Computed values

| Formula | Space group | System | Theory | Remark | Result | lab value |
|---|---|---|---|---|---|---|
| tantalum niobium nitride (TaNb2N3) | P-6m2 | point defect V_N[0] (next to 6 Nb), (0001)-oriented, in-plane biaxial strain of +1.5%, supercell size 24 atoms | r2SCAN meta-GGA | - | electronic density of states near the Fermi level (within about 0.4 eV) 0.298 states/eV per atom | - |
| NiSb3 | Im-3 | - | DFT (PBE) | - | electronic density of states near the Fermi level (within about 0.4 eV) 0.525 states/eV per atom | - |
| niobium tungsten selenide (NbW3Se8) | Pmm2 | point defect Nb_W[0] (site 1 of 3), periodic cell with 24 atoms | r²SCAN+D3(BJ) | - | electronic density of states near the Fermi level (within about 0.4 eV) 0.320 states/eV per atom | - |
| InGa3Te4 | P3m1 | - | DFT-LDA | - | electronic density of states near the Fermi level (within about 0.4 eV) 0.043 states/eV per atom | - |
| Al1 Bi1 Sb2 Te5 | P3m1 | point defect Sb_Te[0] (site 4 of 5), periodic cell with 36 atoms | DFT-LDA | doubtful: the average over energy may be far from the value at the Fermi level itself, and can even change the other way | electronic density of states near the Fermi level (within about 0.4 eV) 0.298 states/eV per atom | - |
| cobalt nickel silicide (Co3NiSi8) | Cmmm | - | r2SCAN meta-GGA | - | electronic density of states near the Fermi level (within about 0.4 eV) 0.255 states/eV per atom | - |
| magnesium copper oxide (Mg3CuO4) | Pm-3m | point defect V_O[0] (next to 6 Mg), periodic cell with 32 atoms | AM05 | - | electronic density of states near the Fermi level (within about 0.4 eV) 0.260 states/eV per atom | - |
| C1 N1 Nb1 Ti1 | P-6m2 | - | r2SCAN meta-GGA | - | electronic density of states near the Fermi level (within about 0.4 eV) 0.468 states/eV per atom | - |
| PdSe2 | Pa-3 | - | WC | - | electronic density of states near the Fermi level (within about 0.4 eV) 0.567 states/eV per atom | - |
| niobium titanium carbide (NbTi3C4) | Pmmm | - | r2SCAN meta-GGA | - | electronic density of states near the Fermi level (within about 0.4 eV) 0.240 states/eV per atom | - |
| hafnium zirconium nitride (Hf5ZrN6) | P2/m | point defect C_N (site 1 of 4), 16.7% C doping | DFT (PBEsol) | - | electronic density of states near the Fermi level (within about 0.4 eV) 0.273 states/eV per atom | - |
| hafnium zirconium copper silicide (HfZrCu2Si4) | P4mm | - | r2SCAN meta-GGA | doubtful | electronic density of states near the Fermi level (within about 0.4 eV) 0.333 states/eV per atom | - |
| Mo2 Re2 S3 Se2 Te3 | Cm | - | DFT (PBE) | - | electronic density of states near the Fermi level (within about 0.4 eV) 0.410 states/eV per atom | - |
| tantalum tungsten nitride (TaWN2) | Imm2 | point defect W_Ta[0], periodic cell with 32 atoms | DFT (PBE) | - | electronic density of states near the Fermi level (within about 0.4 eV) 0.401 states/eV per atom | - |
| Chevrel-phase LaMo6S8 | - | - | r²SCAN+SOC | doubtful | electronic density of states near the Fermi level (within about 0.4 eV) 0.291 states/eV per atom | - |
| ε-Au3In | - | - | DFT (PBE) | - | electronic density of states near the Fermi level (within about 0.4 eV) 0.309 states/eV per atom | - |
| Ag | Fm-3m | - | PBE+D3(BJ)+SOC | - | electronic density of states near the Fermi level (within about 0.4 eV) 0.311 states/eV per atom | - |
| SnSiGe2 | Pmm2 | - | DFT-LDA | - | electronic density of states near the Fermi level (within about 0.4 eV) 0.042 states/eV per atom; mixing energy relative to SnGe and SiGe in the Pmma structure 42.67 meV per atom | - |
| thorium chromium silicide (ThCr2Si2) | I4/mmm | - | DFT (PBEsol) | - | electronic density of states near the Fermi level (within about 0.4 eV) 0.819 states/eV per atom; maximum local spin moment 1.984 μB | ordered moment = 1.2 μB (for Cr, give or take 0.15, at 1.5 K, by neutron diffraction, on a powder) |
| I1 Sb1 Te2 | Pmma | point defect V_I[0], periodic cell with 32 atoms | r²SCAN+D3(BJ) | doubtful | electronic density of states near the Fermi level (within about 0.4 eV) 0.356 states/eV per atom | - |
| NbMo2 intermetallic | Fmmm | - | revTPSS | - | electronic density of states near the Fermi level (within about 0.4 eV) 0.557 states/eV per atom | - |
| NaTl-type LiCd | - | point defect Hg_Cd, 12.5% Hg doping | DFT (PBE) | - | electronic density of states near the Fermi level (within about 0.4 eV) 0.296 states/eV per atom | - |
| C3 N1 Nb2 Ti2 | I4/mmm | - | r2SCAN meta-GGA | - | electronic density of states near the Fermi level (within about 0.4 eV) 0.308 states/eV per atom | - |
| hafnium tantalum selenide (HfTaSe4) | P-3m1 | point defect As_Se (next to 3 Hf), 1/16 substitution | DFT-LDA | - | electronic density of states near the Fermi level (within about 0.4 eV) 0.389 states/eV per atom | - |
| WC-type NbN | P-6m2 | Ta substituting for Nb, 12.5% Ta | r²SCAN+rVV10 | - | electronic density of states near the Fermi level (within about 0.4 eV) 0.093 states/eV per atom | - |
| Ni4AuCuSn2 | R-3m | - | r²SCAN+rVV10 | - | electronic density of states near the Fermi level (within about 0.4 eV) 0.508 states/eV per atom | - |
| niobium molybdenum chromium nitride (NbMo2CrN4) | P-6m2 | point defect Mn_Cr, 1/4 substitution | DFT (PBE) | doubtful | electronic density of states near the Fermi level (within about 0.4 eV) 0.528 states/eV per atom | - |
| TiAu4 | I4/m | - | DFT (PBEsol) | doubtful | electronic density of states near the Fermi level (within about 0.4 eV) 0.494 states/eV per atom | - |
| C3 N4 Nb2 Ti5 | R3m | point defect O_N (site 4 of 4), 25% O doping | DFT (PBE) | - | electronic density of states near the Fermi level (within about 0.4 eV) 0.377 states/eV per atom | - |
| tetragonal ZrAl3 | - | point defect Zn_Al (site 2 of 3), 3.33% Zn doping | DFT (PBEsol) | - | electronic density of states near the Fermi level (within about 0.4 eV) 0.278 states/eV per atom | - |
| AlB2-type HfB2 | P6/mmm | - | DFT (PBE) | - | electronic density of states near the Fermi level (within about 0.4 eV) 0.089 states/eV per atom | - |
| titanium aluminum indium nitride (Ti6AlInN2) | P4/mmm | - | optB88-vdW | - | electronic density of states near the Fermi level (within about 0.4 eV) 0.991 states/eV per atom | - |